With DSH, we obtain for Cs4SnPbSb4 (I222) a calculated energy band gap of 1.25 eV. Calculations on CsK2I3 (P-3m1) with r2SCAN yield a calculated minimum vertical band gap of 4.458 eV. In the lab, unstrained Pd3In (I4/mmm) shows a = 4.1, c = 7.476 Å. Calculations on TiAl3-type Pd3In (uniaxial strain ε = +1.5% along [110]) with r2SCAN yield an a of 4.156 Å, a lattice constant c of 7.432 Å, a crystal density of 11.23 g/cc, a mean nearest-neighbour (NN) spacing of 2.787 Å, a d_min(In–first shell) of 2.787 Å and a largest In–ligand distance in the first coordination shell of 2.960 Å. Calculations on TlHS (P-1) with r2SCAN+D3(BJ) yield an average volume per atom of 23.5 Å^3/atom. Calculations on SrSnP2O8 (C2/m) with PBEsol (remark: doubtful) yield a directional harmonic mean hole mass ⟨1/m_h*⟩⁻¹ of 2.060 m0. With PBEsol, we obtain for Al2NP (Pmn21) ((001) plane strained biaxially by +1%) a lowest ω_opt(Γ) (< 0 if imaginary) of 82.43 cm⁻¹, a lattice thermal conductivity at room temperature, averaged over x, y and z of 26.52 W/(m K) and a κ_l,avg (300 K, no isotope scattering) of 26.52 W/(m K). With r2SCAN, we obtain for Ba2PtH4 (I4/mmm) (using the Sr2PtH4 cell parameters) (remark: without LO-TO splitting) a maximum zone-center phonon frequency (no LO-TO splitting) of 2045 cm⁻¹. With PBEsol+D4, we obtain for AuLi2PSe4 (I-42m) a directional harmonic mean hole mass ⟨1/m_h*⟩⁻¹ of 0.930 m0 and a highest Γ-point phonon frequency of the simulation cell of 420.1 cm⁻¹. With DD-RSH-CAM, we obtain for TiSi3C4 (P-4m2) a calculated energy band gap of 1.95 eV. Calculations on Pb5Se4Te (I4/mmm) with HSE06 yield a calculated minimum vertical band gap of 0.667 eV and a directional harmonic mean hole mass ⟨1/m_h*⟩⁻¹ of 0.153 m0. With HSE06, we obtain for CaHfF6 (Fm-3m) an average volume per atom of 19.4 Å^3/atom. As measured, unstrained ZnS (F-43m) has a volume of 19.78 Å³/atom (diffraction). Calculations on sphalerite (ZnS) ((111) plane strained biaxially by +0.5%) with LDA yield an average volume per atom of 19.1 Å^3/atom. With r2SCAN, we obtain for MoSi2C3 (P3m1) an E_f of 0.04 eV/atom. Calculations on GaNbO4 (P21212) (using the AlNbO4 cell parameters) with evGW0@r2SCAN yield a calculated energy band gap of 3.85 eV. Calculations on MnSnAl (P42/mmc) with HSE06 yield a calculated energy band gap of 0.00 eV. With SevenNet-l3i5 (machine-learned potential), we obtain for GeSe2 (I4/mcm) an average volume per atom of 23.5 Å^3/atom. Calculations on CsTe (Pbam) with OFR2 yield an average volume per atom of 43.1 Å^3/atom. When unstrained CdS (greenockite, P63mc) is measured, the thermal conductivity is 14 W/(m K) (in the basal plane) and the thermal conductivity is 16 W/(m K) (along c). When unstrained CdS (phase not stated) is measured, the thermal conductivity is 0.16 W/(cm K) (300 K, lattice part). Calculations on hawleyite (CdS) ((111) plane strained biaxially by +1%) with r2SCAN yield a lattice thermal conductivity at room temperature, averaged over x, y and z of 16.59 W/(m K), a basal-plane (⊥ c) lattice thermal conductivity at room temperature of 16.74 W/(m K), a c-axis κ_lat at room temperature of 16.29 W/(m K) and a κ_l,avg (300 K, no isotope scattering) of 17.52 W/(m K). Calculations on CMo2 (P-3m1) with HSE06 yield an average volume per atom of 12.2 Å^3/atom. With r2SCAN, we obtain for GeC (R-3m) ((0001) plane strained biaxially by -0.5%) an out-of-plane strain ε_⊥ for the (0001) orientation of 0.080 %. When Nb3Rh (Pm-3n) is measured, the volume is 16.73 Å³/atom (diffraction). With r2SCAN+SOC, we obtain for Nb3Rh (Pm-3n) an average volume per atom of 17.1 Å^3/atom. With r2SCAN+D3(BJ), we obtain for Sr2PtH4 (I4/mmm) ((001) plane strained biaxially by +1%) an average volume per atom of 14.5 Å^3/atom. Calculations on CuScO2 (C2/m) with r2SCAN yield a G_H of 48.04 GPa, a VRH-averaged elastic modulus E of 130.2 GPa, a highest Γ-point phonon frequency of the simulation cell of 700.3 cm⁻¹, a Poisson's ratio (Hill) of 0.355, a polycrystalline longitudinal sound velocity of 6.860 km/s and a polycrystalline transverse sound velocity of 3.250 km/s. Calculations on Ni2Pt2Al (C2/m) with optB88-vdW (remark: doubtful: it includes the strain energy of another functional's geometry) yield an E_f of -0.46 eV/atom.